First-principles data

Formula  Space group  Case  Functional  Remark  Total magnetic moment per atom [μB/atom]  experiment
Ba2La2CoTe2O12  R-3, #148  -  r2SCAN+rVV10  -  0.16  saturation moment per atom = 0.1105 μB (powder, in a saturating field, 1.3 K, pulsed-field magnetisation)
CoPd  P-6m2  -  GAM  -  1.10  CoPd (Fm-3m): saturation moment per atom = 1.16 μB (extrapolated to 0 K and infinite field, magnetic induction)
BaCo2O3  P2/m, #10  -  DFT-LDA  -  0.54  -
PtCu2  -  (001) thin film, approx. thickness 11 Å, Ni instead of the outermost Cu  HSEsol  -  0.19  -
Mn2Rh3Ge(010) slab  Cmmm, #65  19.2 Å thick film  DFT (PBEsol)  -  1.46  -
YNiSiN  -  (100) thin film, ≈7-Å-thick layer with the outermost Ni substituted by Fe, indices in the ordered crystal's lattice basis  DFT (PBEsol)  -  0.18  -
TaFeGe(10-10) slab  P-62m, #189  21.4 Å thick film  r2SCAN meta-GGA  -  0.71  -
Fe2PtNi  R-3m  (10-10) surface, 4.5 Å film  r2SCAN meta-GGA  -  1.85  -
BaMnIn3  Pm-3m, #221  -  r2SCAN+rVV10  -  0.37  -
VAu3(0001) slab  P63/mmc, #194  6.9 Å thick film  MS-PBEl  not the ground state  0.81  -
MnGa2O4 (manganese gallate)  C2/m, #12  -  N12  not the ground state  0.71  -
VCo3(0001) slab  R-3m, #166  8.0 Å thick film  r2SCAN+rVV10  doubtful  0.58  -